{"compound": "GaIn2P2As", "space_group": "P3m1", "method": "PET-OMAD-S (machine-learned potential)", "atomic volume [Å³ per atom]": 24.5}
{"compound": "SmO", "space_group": "Fm-3m", "system": "at 3 GPa", "method": "DFT-PBE", "atomic volume [Å³ per atom]": 15.5, "experimental value": "SmO (Fm-3m) at ambient pressure: volume 15.52 Å³/atom (diffraction)"}
{"compound": "MoVC2", "space_group": "P4/mmm", "method": "DFT-PBEsol", "atomic volume [Å³ per atom]": 9.6}
{"compound": "delta′-NbN", "space_group": "P63/mmc", "method": "DFT-PBE", "atomic volume [Å³ per atom]": 10.9, "experimental value": "volume 10.55 Å³/atom (diffraction)"}
{"compound": "NbTa2N3", "space_group": "P-62m", "method": "PET-MAD-S 1.6 (machine-learned potential)", "atomic volume [Å³ per atom]": 11.4}
{"compound": "BiRuO3", "space_group": "Pm-3m", "method": "DFT-r2SCAN", "atomic volume [Å³ per atom]": 12.3}
{"compound": "CrNb2WN4", "space_group": "P-3m1", "method": "DFT-PBE", "remark": "not the ground state", "atomic volume [Å³ per atom]": 10.2}
{"compound": "B2 TaRu", "method": "AM05", "atomic volume [Å³ per atom]": 15.5, "experimental value": "volume 16.19 Å³/atom (diffraction)"}
{"compound": "beta-WB", "space_group": "Cmcm", "system": "-1.5% [001] uniaxial strain", "method": "DFT-r2SCAN", "atomic volume [Å³ per atom]": 10.3, "experimental value": "unstrained WB (I41/amd): volume 10.27 Å³/atom (diffraction)"}
{"compound": "WSSe", "space_group": "P-6m2", "method": "GFN1-xTB (tight binding)", "remark": "doubtful: it relaxed to a cell whose proportions differ from the given one's by over 8%", "atomic volume [Å³ per atom]": 17.9}
{"compound": "InNi2Sb", "space_group": "Fm-3m", "system": "4 GPa", "method": "DFT-PBE", "atomic volume [Å³ per atom]": 16.0}
{"compound": "A15 SnNb3", "method": "DFT-PBEsol", "atomic volume [Å³ per atom]": 18.1, "experimental value": "volume 18.64 Å³/atom (diffraction)"}
{"compound": "TaFeBa2O6", "space_group": "P4/mmm", "method": "DFT-PBE", "remark": "not the ground state", "atomic volume [Å³ per atom]": 13.9}
{"compound": "AuSbV2O7", "space_group": "C2", "system": "under biaxial strain of -1.5% in the (001) plane", "method": "DFT-PBEsol", "atomic volume [Å³ per atom]": 14.5}
{"compound": "LiMnPO4", "space_group": "Pnma", "system": "+3% uniaxial strain along [001]", "method": "PET-OMat-S (machine-learned potential)", "remark": "not the ground state", "atomic volume [Å³ per atom]": 11.3, "experimental value": "unstrained LiMnPO4 (Pnma): volume 10.81 Å³/atom (diffraction)"}
{"compound": "Ce2NiSi3", "space_group": "P-6m2", "system": "-1.5% uniaxial strain along [11-20]", "method": "SevenNet-l3i5 (machine-learned potential)", "atomic volume [Å³ per atom]": 19.2}
{"compound": "Zn2STe", "space_group": "R3m", "system": "+0.75% uniaxial strain along [0001]", "method": "Stillinger-Weber (force field)", "atomic volume [Å³ per atom]": 24.4}
{"compound": "HfSi", "space_group": "Cmmm", "method": "DFT-r2SCAN", "atomic volume [Å³ per atom]": 17.5, "experimental value": "HfSi (Pnma): volume 16.97 Å³/atom (diffraction)"}
{"compound": "alpha-quartz SiO2", "space_group": "P3221", "system": "-1.5% biaxial strain in the (0001) plane", "method": "DFT-PBEsol", "atomic volume [Å³ per atom]": 12.6, "experimental value": "unstrained SiO2 (P3221): volume 12.54 Å³/atom (diffraction)"}
{"compound": "Mo3WN4", "space_group": "P6_3mc", "system": "under biaxial strain of -1% in the (0001) plane", "method": "DFT-PBEsol", "atomic volume [Å³ per atom]": 9.7}
{"compound": "LaYSc2O6", "space_group": "Cm", "system": "+2.25% uniaxial strain along [100]", "method": "DFT-r2SCAN", "atomic volume [Å³ per atom]": 13.5}
{"compound": "rock-salt SnSb", "space_group": "Fm-3m", "system": "+2% biaxial strain in the (001) plane", "method": "DFT-r2SCAN", "atomic volume [Å³ per atom]": 30.0, "experimental value": "unstrained SnSb (Fm-3m): volume 28.79 Å³/atom (diffraction)"}
{"compound": "In2Ge2O7", "space_group": "Fd-3m", "system": "4 GPa", "method": "MACE-MPA-0+D3(BJ) (machine-learned potential)", "atomic volume [Å³ per atom]": 10.5, "experimental value": "In2Ge2O7 (C2/m) at ambient pressure: volume 12.73 Å³/atom (300 K, diffraction)"}
{"compound": "Nb2V2CN3", "space_group": "Cm", "system": "-1% uniaxial strain along [001]", "method": "PET-OMAD-S (machine-learned potential)", "atomic volume [Å³ per atom]": 9.7}